HSE06 hybrid DFT run on Ca3Cu2O4F2 (I4/mmm) finished: calculated direct band gap = 3.73 eV
HSE06 hybrid DFT run on Li2ThAs2O8 (P21/c, no. 14) finished: calculated direct band gap = 6.25 eV, calculated Eg^SOC = 6.23 eV, calculated minimum direct band gap with spin-orbit coupling = 6.23 eV
HSE06 hybrid DFT run on TlRb2F3 (C2/m, no. 12) finished: calculated direct band gap = 5.16 eV, calculated Eg^SOC = 4.97 eV, calculated minimum direct band gap with spin-orbit coupling = 4.99 eV
HSE06 hybrid DFT run on Er2TbNa3Te6 (C2/m, no. 12) (remark: 4f levels left out) finished: calculated direct band gap = 2.48 eV, calculated Eg^SOC = 1.48 eV, calculated minimum direct band gap with spin-orbit coupling = 2.34 eV
GW (G₀W₀@r²SCAN) run on CdC4N2H4Cl2 (C2/m) finished: calculated direct band gap = 5.53 eV, QP weight at the VBM = 0.79, spectral weight of the quasiparticle peak at the CBM = 0.80, calculated Eg^SOC = 5.29 eV, calculated minimum direct band gap with spin-orbit coupling = 5.53 eV
HSE06 hybrid DFT run on HgNaF3 (P213, no. 198) finished: calculated direct band gap = 3.49 eV, calculated Eg^SOC = 3.06 eV, calculated minimum direct band gap with spin-orbit coupling = 3.35 eV
GW (G₀W₀@r²SCAN) run on MgGaO4B (Pnma, no. 62) finished: calculated direct band gap = 6.57 eV, QP weight at the VBM = 0.80, spectral weight of the quasiparticle peak at the CBM = 0.85, calculated Eg^SOC = 6.54 eV, calculated minimum direct band gap with spin-orbit coupling = 6.57 eV
HSE06 hybrid DFT run on MnCdTl2Cl6 (R-3, no. 148) finished: calculated direct band gap = 3.77 eV, calculated Eg^SOC = 3.77 eV
HSE06 hybrid DFT run on BaTlSeBr (R-3m, no. 166) finished: calculated direct band gap = 2.64 eV, calculated Eg^SOC = 2.35 eV, calculated minimum direct band gap with spin-orbit coupling = 2.40 eV
HSE06 hybrid DFT run on Zr2Ni2InSb (I-42d) finished: calculated direct band gap = 0.57 eV, calculated Eg^SOC = 0.57 eV, calculated minimum direct band gap with spin-orbit coupling = 0.57 eV
r2SCAN meta-GGA run on AcGeIrO6 (P-31c, no. 163) finished: calculated direct band gap = 0.51 eV, calculated Eg^SOC = 0.15 eV
HSE06 hybrid DFT run on V4Cr2O13 (P21/c, no. 14) finished: calculated direct band gap = 3.46 eV [measured: V4Cr2O13 (P21/c): band gap = 2.52 eV (film, UV-vis spectroscopy)]
HSE06 hybrid DFT run on CeCaLi2F8 (I-4, no. 82) finished: calculated direct band gap = 4.81 eV, calculated Eg^SOC = 4.65 eV, calculated minimum direct band gap with spin-orbit coupling = 4.65 eV
HSE06 hybrid DFT run on BaAg2GeSe2S2 (Fmm2) finished: calculated direct band gap = 1.69 eV, calculated Eg^SOC = 1.24 eV
r²SCAN+rVV10 run on Ba2LiGeH (P21/m, no. 11) finished: calculated direct band gap = 0.60 eV
r²SCAN+U run on KCeTiO4 (P4/nmm) finished: calculated direct band gap = 0.30 eV